| compound | symmetry | case | functional | remark | result | observed |
|---|---|---|---|---|---|---|
| Ni₂B(100) | I4/mcm | 4.9 Å thick | WC | - | electronic DOS in a window of about ±0.2 eV centered on the Fermi energy 0.605 states/eV per atom | - |
| Zr₂TaNbN₄ | Pmm2 | substitutional Sb on the Nb site (SbNb), 1 of 4 replaced | r²SCAN | - | substitutional energy 6.1 eV | - |
| CdZnSSe(112̄0) | P3m1 | 8.1 Å thick | GGA-PBE | - | ionization potential (IP) 6.0 eV | - |
| GdPd2P2 | I4/mmm | (100) surface, 8.2 Å film | GGA-PBE | doubtful | electronic DOS in a window of about ±0.2 eV centered on the Fermi energy 0.587 states/eV per atom; spin polarisation in the vicinity of the Fermi level -19.73 % | - |
| InGaCuO4 | R3m | neutral Ga vacancy, 28-atom cell | GGA-PBE | - | electronic DOS in a window of about ±0.4 eV centered on the Fermi energy 0.307 states/eV per atom; spin polarisation in the vicinity of the Fermi level 21.01 %; total spin magnetic moment of the cell 2.04 μ_B; highest spin magnetic moment among all atomic sites 0.659 μ_B | - |
| ZnTe | - | film with its surfaces parallel to the (101̄0) planes, ~11 Å thick, outermost Te replaced by O | HSE06@PBE | - | electron affinity 4.4 eV | - |
| Cu₆As₂P₃Br₃ | R3 | substitutional Si on the As site (SiAs) (site 1 of 2), 1 of 4 replaced | GGA-PBE | - | substitutional energy 0.3 eV | - |
| Mg₆SiSn₂ | Immm | - | GGA-PBE | - | K_0 45 GPa | - |
| thenardite (Na2SO4) | Fddd | (001) surface, 6.2 Å film | HSE06@PBE | - | calculated E_g 6.5 eV | - |
| CaGe(001) | Cmcm | 15.7 Å thick | r²SCAN | - | work function φ 3.2 eV | - |
| α-quartz GeO₂ | P3₂21 | - | r²SCAN | - | atomic volume 14 Å³/atom | volume = 13.54 Å³/atom (298 K, diffraction) |
| γ-Mg₂SiO₄ | - | - | GGA-PBE | - | arithmetic mean of the Voigt and Reuss shear moduli 113.0 GPa; VRH Young's modulus 276.2 GPa; elastic modulus C11 301.5 GPa; elastic modulus C12 97.96 GPa; elastic modulus C44 121.1 GPa | shear modulus = 120 GPa (ultrasonics), C11 = 327 GPa (ringwoodite, single crystal, 298 K, adiabatic), C12 = 112 GPa (γ, spinel type (ringwoodite)), C44 = 126 GPa (γ, spinel type (ringwoodite)); Mg2SiO4 (orthorhombic, Pnma): Young's modulus = 201 GPa (polycrystal, 293 K) |